First-principles data

Formula & Space group & System & Functional & Remark & Highest zone-center phonon frequency [cm-1] & experiment \\
\hline
Al$_6$Cu$_2$YLa & #38 & on the lattice of LaYCu2In6 & MACE-MPA-0 (machine-learned potential) & without LO-TO splitting & 228 & - \\
Co3N & P6322 & - & GGA-PBEsol & without LO-TO splitting & 592 & - \\
MnLiCsTe$_2$ & #119 & +1.6% biaxial strain in the (001) plane, other dimensions held & GGA-PBEsol & not the ground state; without LO-TO splitting & 314 & - \\
gallium(II) sulfide & #166 & +2.25% shear strain between [11-20] and [0001] & r2SCAN+D3(BJ) & without LO-TO splitting & 367 & GaS (3R rhombohedral R-3m): highest zone-centre phonon = 362 cm⁻¹ (film, Raman) \\
chalcopyrite ZnGeP2 & I-42d & +1% biaxial strain in the (110) plane, other dimensions held & r2SCAN meta-GGA & without LO-TO splitting & 383 & unstrained ZnGeP2 (I-42d): highest zone-centre phonon = 399 cm⁻¹ (optical phonon spectroscopy) \\
GaInLi$_2$Te$_4$ & #82 & - & GGA-PBEsol & without LO-TO splitting & 335 & - \\
GdSeF & #129 & - & r2SCAN meta-GGA & without LO-TO splitting & 311 & - \\
cesium hexafluoroaurate & #166 & - & optPBE-vdW & without LO-TO splitting & 588 & CsAuF6 (R-3): highest zone-centre phonon = 640 cm⁻¹ (powder, infrared absorption) \\
LaLi$_3$Sb$_2$ & #164 & on the lattice of Li3LaBi2 & optB88-vdW & without LO-TO splitting & 364 & - \\
BeHgMg2S4 & R3m & - & B3LYP & without LO-TO splitting & 595 & - \\
Mg$_2$Cs$_2$Si$_2$O$_7$ & #162 & - & HSE06 hybrid DFT & without LO-TO splitting & 869 & - \\
Mg2Sc2MoWO8 & C2/m & +1.5% uniaxial strain along [010], other dimensions held & HSE06 hybrid DFT & not the ground state; without LO-TO splitting & 648 & - \\